First-principles data

## PbBi2TiO6 in R3
HSE06 results
computed min. direct gap: 3.678 eV

## GaAl3N3P in Amm2, -0.5% uniaxial strain along [010]
mBJ results
computed min. direct gap: 0.406 eV

## BaCu2Se2 in P-3m1, in the SrCu2Se2 lattice
HSE06 results
computed min. direct gap: 1.974 eV
observed: unstrained BaCu2Se2 (Pnma): band gap 1.8 eV (powder, 295 K, diffuse reflectance)

## hexagonal CdS
LDA results
computed min. direct gap: 0.928 eV
observed: band gap 2.5 eV (298 K)

## CaAg2O4 in I4_1/a
PBEsol results
computed min. direct gap: 1.199 eV

## NaAg2TlCl6 in R3
LDA results
computed min. direct gap: 0.513 eV

## ZrP2O6F2 in P-3m1, (0001) in-plane biaxial strain of +3%
HSE06+D3(BJ) results
computed min. direct gap: 5.668 eV
strain energy: 14.60 meV per atom
average in-plane stress (tensile positive): 5.870 GPa

## Cd5Se3Te2 in R3m, uniaxial strain ε = -1.5% along [0001]
HSE06 results
computed min. direct gap: 1.044 eV
strain energy: 1.270 meV per atom
axial stress under uniaxial loading (tensile positive): -0.855 GPa
observed: CdSe0.6Te0.4 (hexagonal, P63mc): band gap 1.55 eV (film, optical absorption)

## Be2Sn2P3Bi in C2
HSE06 results
computed min. direct gap: 0.913 eV

## Cu2CdSnSe3Te in Cm, -1.5% biaxial strain in the (010) plane
HSE06 results
computed min. direct gap: 0.704 eV
strain energy: 4.001 meV per atom
average in-plane stress (tensile positive): -1.573 GPa

## SrInGaSnO6 in R3, in the SrAlInSnO6 lattice
GW (G0W0 from r2SCAN) results
computed min. direct gap: 3.922 eV

## GeSi3 in P-6m2
PBEsol results
computed min. direct gap: 0.667 eV

## GeSi2C3 in Cm, (001) in-plane biaxial strain of -1%
HSE06 results
computed min. direct gap: 2.776 eV

## Sn3SSe5 in P3m1
HSE06+D3(BJ) results
computed min. direct gap: 1.592 eV
directional harmonic mean hole mass ⟨1/m_h*⟩⁻¹: 0.681 mₑ
modulus of rigidity (Hill average): 24.83 GPa
E_Hill: 61.91 GPa
elastic stiffness constant C11: 124.2 GPa
elastic stiffness constant C12: 33.69 GPa
observed: Sn3SSe5 (alloy, P-3m1): optical gap 1.41 eV (300 K, piezoreflectance)

## InGa4AsP4 in R3m
HSE06 results
computed min. direct gap: 1.671 eV
directional harmonic mean hole mass ⟨1/m_h*⟩⁻¹: 0.243 mₑ

## alpha-PbO in P4/nmm, +0.8% uniaxial strain along [100]
HSE06 results
computed min. direct gap: 3.273 eV
observed: unstrained PbO (P4/nmm): smallest direct gap 2.84 eV (300 K, optical absorption)

## CsC2O2 in C2/m
MS1 results
computed min. direct gap: 3.439 eV

## LaCuS2 in Pmma
vdW-DF2 results
computed min. direct gap: 0.639 eV

## orthorhombic KCN in Pmmn
HSE06 results
computed min. direct gap: 7.190 eV

## HgSnCl6 in R-3
HSE06 results
computed min. direct gap: 2.683 eV

## Mg3Zn2S3Se2 in R3m, uniaxial strain ε = -1.5% along [1-100]
HSE06 results
computed min. direct gap: 3.112 eV

## PtHgS2 in P3m1
WC results
computed min. direct gap: 1.039 eV

## RbLaSe2 in P-3m1
HSE06 results
computed min. direct gap: 3.502 eV

## 2H-CuGaO2 in P63/mmc
HSE06 results
computed min. direct gap: 3.826 eV
observed: CuGaO2 (Pna21): band gap 1.47 eV (powder, diffuse reflectance absorption edge)